BaCaPBr in R-3m
functional: DFT-r2SCAN
remark: without LO-TO splitting
maximum zone-center phonon frequency (no LO-TO splitting): 265 cm^-1

PbSnTe₂ in R3m, No. 160, uniaxial strain ∥ [11̄00]: -2.4%
functional: DFT-r2SCAN
remark: without LO-TO splitting
maximum zone-center phonon frequency (no LO-TO splitting): 142 cm^-1
experimental value: unstrained Pb0.5Sn0.5Te (alloy, cubic rocksalt, Fm-3m): highest zone-centre phonon 41.13 cm⁻¹ (300 K, inelastic neutron scattering)

Ti3NbC4 in R-3m
functional: DFT-HSE06
remark: without LO-TO splitting
maximum zone-center phonon frequency (no LO-TO splitting): 754 cm^-1

quartz-type aluminum arsenate
functional: DFT-PBEsol
remark: without LO-TO splitting
maximum zone-center phonon frequency (no LO-TO splitting): 992 cm^-1